{"compound": "monazite cerium phosphate", "method": "HSEsol", "C33 [GPa]": 196, "C44 [GPa]": 54.1, "C66 [GPa]": 49.7}
{"compound": "barium manganite", "space_group": "P6_3mc", "method": "r²SCAN", "remark": "with HSE06's ε∞", "top Γ-point phonon frequency ν_max with the long-range dipole-dipole (LO-TO) correction [cm⁻¹]": 695}
{"compound": "YAG (YAG)", "method": "HSEsol", "remark": "the highest polar mode's", "transverse optical phonon frequency at the Γ point [cm⁻¹]": 805}
{"compound": "NaAlGe", "space_group": "P4/nmm", "method": "r²SCAN", "energy of cohesion [eV per atom]": 3.11}
{"compound": "L21-Ni2TiAl", "measured": "a = 5.87 Å (Cu2AlMn type (L21))", "method": "BEEF-vdW", "a-axis length [Å]": 5.916}
{"compound": "CaCuP2O7", "space_group": "P2_1/c", "measured": "static permittivity 7.33 (ceramic, microwave frequency)", "method": "HSE06", "εs": 7.8}
{"compound": "BGSe", "space_group": "Pc", "system": "lattice parameters and atomic positions from r2SCAN+rVV10", "measured": "band gap 2.64 eV", "method": "r²SCAN with spin-orbit coupling", "computed band gap [eV]": 2.06}
{"compound": "alpha-copper(I) azide", "system": "structure from r2SCAN relaxation", "measured": "band gap 4.17 eV", "method": "HSE06 with spin-orbit coupling", "computed direct gap Eg^dir [eV]": 2.35}
{"compound": "Nb3Ir", "space_group": "Pm-3n", "measured": "a = 5.135 Å (experimental value quoted from ICSD 640833)", "method": "LAK", "a-axis length [Å]": 5.207}
{"compound": "Ag8GeS6", "space_group": "Pna2_1", "measured": "formation enthalpy -0.199 eV per atom (at 298 K, by electromotive force measurements)", "method": "revPBE", "remark": "it relaxed far from the starting structure", "E_form [eV per atom]": -0.12}
{"compound": "monoclinic copper germanium sulfide", "measured": "formation enthalpy -213.7 kJ/mol, or -0.3691 eV/atom (298 K, EMF)", "method": "PBE", "E_form [eV per atom]": -0.33}
{"compound": "CsCl-type thallium iodide", "space_group": "Pm-3m", "measured": "volume 36.99 Å³/atom (diffraction)", "method": "PBE0", "V/N [A^3/atom]": 38.6}